Ba2UZnO6 (Fm-3m): theory against experiment

Lattice constant a: calculated: DFT (r2SCAN) 8.398 Å; DFT-PBEsol 8.347 Å; hybrid DFT (HSE06) 8.391 Å | experiment: 8.397 Å (experimental value quoted from Galasso)
Highest zone-center phonon (calculated without LO-TO splitting): calculated: DFT-PBEsol 739 cm⁻¹; DFT (r2SCAN) 743 cm⁻¹ | experiment: 762 cm⁻¹ (powder, Raman)